| crystal | symmetry | case | measured | functional | remark | result |
|---|---|---|---|---|---|---|
| Si5Sn | P3m1 | - | - | GFN1-xTB (tight binding) | - | lowest Γ-point phonon frequency excluding acoustic modes (imaginary reported as negative) 51.49 cm^-1 |
| InGaAlN3 | Cm | - | - | PBEsol | doubtful | ε∞ (isotropic average) 6.212; long-wavelength refractive index n∞ averaged over polarisation directions 2.493 |
| PbSnTe2 | R3m | uniaxial strain ε = +2.4% along [1-100] | unstrained Pb0.5Sn0.5Te (alloy, cubic rocksalt, Fm-3m): highest zone-centre phonon 29.04 cm⁻¹ (5 K, inelastic neutron scattering) | r2SCAN | without LO-TO splitting | highest optical phonon frequency at Γ 137 cm^-1 |
| CrWCu8 | P2/m | - | - | HSE06 | - | cell volume per atom 12.4 Å³/atom |